PBEsol predicts that GeSi3 in P3m1 (uniaxially strained by -1.6% along [0001]) has a volume of 20 Å³ per atom.
GFN1-xTB (tight binding) predicts that SnGe in Pmma has a volume of 28 Å³ per atom.
SevenNet-l3i5 (machine-learned potential) gives AgAsSe2 in R-3m (under 1 GPa pressure) a volume of 22 Å³ per atom. Experimentally, AgAsSe2 (R-3m) at ambient pressure has a volume of 22.54 Å³/atom (diffraction).
vdW-DF gives AlBN2 in P3m1 a volume of 9 Å³ per atom.